| compound | space group | functional | remark | result | measured |
|---|---|---|---|---|---|
| ThCr2Si2-type LaCo2Si2 | - | LDA | - | volume per atom 15.2 Å³/atom | volume 16.27 Å³/atom (diffraction) |
| HfTi2C2N | P-3m1, No. 164 | PBE | doubtful: it includes the strain energy of another functional's geometry | enthalpy of formation -1.22 eV atom⁻¹ | - |